DFT results

Co2Se3, (0001)-oriented slab, around 10 angstroms thick, outermost cobalt swapped out for manganese
functional: GGA-PBEsol
magnetic moment: 0.25 μ_B/atom

NaRhSe2 (R-3m, rhombohedral), neutral Se-on-Rh antisite defect, 28 atoms per supercell, pure elements as reference
functional: r2SCAN+rVV10
remark: doubtful: it includes the strain energy of another functional's geometry
energy of formation: 2.50 eV

YSiTe3 (P-31m, trigonal), two-dimensional crystal, 2 ML
functional: LDA+SOC
hole eff. mass (directional harmonic avg.): 0.207 m_0

LiBaP(11-20) surface (P6_3/mmc, hexagonal), t_film = 4.5 Å
functional: WC
E_vac − E_CBM: 1.55 eV

V2MoMn (Pmma, orthorhombic)
functional: r²SCAN
K0: 243 GPa

D022 TiAl3 (I4/mmm), V substituting for Ti, 1 in 9
functional: r²SCAN
electronic density of states near the Fermi level (within about 0.4 eV): 0.405 states/eV per atom

HgAl2Po4 (I-4, tetragonal), Br-on-Po substitution, 1 of 20 replaced
functional: r²SCAN
remark: doubtful
energy of substitution: -0.52 eV

BaPd4B(001) surface (Pnma, orthorhombic), t_film = 17.9 Å
functional: HSE
remark: doubtful: it includes the strain energy of another functional's geometry
surface formation energy: 0.85 J m⁻²

Hf2TiCrC4 (C2/m, monoclinic)
functional: GGA-PBEsol
K0: 252 GPa

SrPb2O2Cl2 (C2/m, monoclinic), two-dimensional crystal, 1 monolayer
functional: r2SCAN+rVV10
energy of cleavage: 0.32 J m⁻²

Ge2Si3C3 (Pm, monoclinic), neutral Ge vacancy defect (site 1 of 2), 32 atoms per supercell, pure elements as reference
functional: GGA-PBEsol
energy of formation: 0.03 eV

As2OS2 (P1, triclinic)
functional: HSE06+D3
lattice parameter a: 4.471 Å
b-axis length: 5.581 Å
lattice constant c: 8.927 Å
mass per unit volume: 3.506 g/cm3
mean nearest-neighbour (NN) spacing: 2.075 Å
avg. interlayer spacing: 5.111 Å

Sc2ZrCoCu2Al3 (Amm2, orthorhombic)
functional: PET-OMat-S (machine-learned potential)
lowest optical-branch frequency at the BZ center (negative for an imaginary mode): 129.8 cm-1

In2ZrCl6(001) surface (C2/m, monoclinic), t_film = 5.7 Å
functional: GGA-PBEsol
surface formation energy: 0.02 J m⁻²

Ca2SnGeSe4 (P2/m, monoclinic), Al-on-Ge substitution, 1 of 4 replaced
functional: SG4
remark: doubtful: it includes the strain energy of another functional's geometry
energy of substitution: 0.19 eV

VPd2Zn(110) surface (P4/mmm, tetragonal), t_film = 5.8 Å
functional: r²SCAN
work function φ: 4.55 eV

InGaAl3Sb5 (Imm2, orthorhombic)
functional: GGA-PBEsol
lowest optical-branch frequency at the BZ center (negative for an imaginary mode): 37.81 cm-1

NaBiHf2O6 (R3, rhombohedral)
functional: HSE
lattice parameter a: 5.704 Å
lattice constant c: 14.34 Å

Cs2Cu2SSe (Amm2, orthorhombic)
functional: vdW-DF3-opt1
hole eff. mass (directional harmonic avg.): 0.615 m_0

LaCrS3 (Pnma), (010) surface, 7.5 Å film
functional: GGA-PBEsol
magnetic moment: 0.60 μ_B/atom

BaTi4S8 (R-3m, rhombohedral), neutral Ba interstitial, 26 atoms per supercell, pure elements as reference
functional: r²SCAN
energy of formation: -2.62 eV

Li2TlI3 (P-4m2, tetragonal), Cd-on-Tl substitution, 1 of 4 replaced
functional: r²SCAN
energy of substitution: 1.67 eV

ordered Sn0.2Ge0.8(110) surface (I4_1/a, tetragonal), slab thickness 9.8 Å, H-passivated
functional: HSE
remark: doubtful: it includes the strain energy of another functional's geometry
γ (relative to bulk and molecular H2): 0.439 J m⁻²

tetradymite Bi2Te2S
functional: HSE06+D3(BJ)
calculated largest energy gap near the Fermi level: 0.547 eV
calculated HOMO-LUMO energy gap ΔEHL: 0.547 eV
experimental value: band gap 0.22 eV (polycrystal, from the Seebeck coefficient against temperature)